Calculated properties

RPA@r2SCAN run on ordered Sr0.5Ca0.5O [P4/mmm, tetragonal], 1 + 1 superlattice finished: formation enthalpy = -3.09 eV per atom
r2SCAN meta-GGA run on HfTa [Fd-3m, cubic], on the lattice of HfW (remark: without LO-TO splitting) finished: highest optical phonon frequency at Γ = 166 1/cm
GW (G₀W₀@HSE06) run on 1T-tin diselenide, +3% biaxial strain in the (0001) plane finished: theoretical Eg^dir = 1.248 eV [measured: unstrained SnSe2 (CdI2 type (C6), P-3m1): smallest direct gap 1.62 eV (direct transition, optical absorption)]
DFT (PBEsol) run on Ti10PbSi [C2/m, monoclinic] (remark: doubtful: it relaxed to a cell whose proportions differ from the given one's by over 8%) finished: longitudinal sound velocity vl (polycrystalline) = 5.282 km s⁻¹, aggregate shear-wave velocity VS = 2.384 km s⁻¹, elastic-constant Debye temperature TD = 313.6 K
r2SCAN+D3(BJ) run on BiSb3Te6 [Pm, monoclinic] (remark: without LO-TO splitting) finished: highest optical phonon frequency at Γ = 168 1/cm
PET-OMat-S (machine-learned potential) run on LaPtSi [I41md, tetragonal], -1.5% biaxial strain in the (001) plane (remark: without LO-TO splitting) finished: highest optical phonon frequency at Γ = 318 1/cm
SevenNet-0 (machine-learned potential) run on Ga3PO7 [R3m, rhombohedral] finished: V/N = 11.5 A^3/atom [measured: volume 11.06 Å³/atom (293 K, diffraction)]
HSE06 hybrid DFT run on MgY2Co2 [Immm, orthorhombic], at 1.5 GPa finished: lowest optical phonon frequency at Γ (imaginary shown as negative) = 111.6 1/cm
HISS run on Ta3Ni2 [I4/mmm, tetragonal] finished: V/N = 15.0 A^3/atom
r2SCAN+D3(BJ) run on Hf3SiO8 [I-42m] finished: mean clamped-ion dielectric constant = 4.353, n_avg (long-wavelength limit, mean over directions) = 2.086, Δn (ne − no) = -0.061
r2SCAN meta-GGA run on CaLaNi2Si4 [Amm2, orthorhombic], +3% biaxial strain in the (100) plane finished: average DOS within approximately ±0.2 eV of the Fermi level = 0.410 states/eV per atom, E_strained − E_unstrained = 18.60 meV atom⁻¹, mean in-plane stress (negative in compression) = 5.401 GPa
DFT-LDA run on Sc3Ni2Zn [P4/mmm, tetragonal] finished: V/N = 15.3 A^3/atom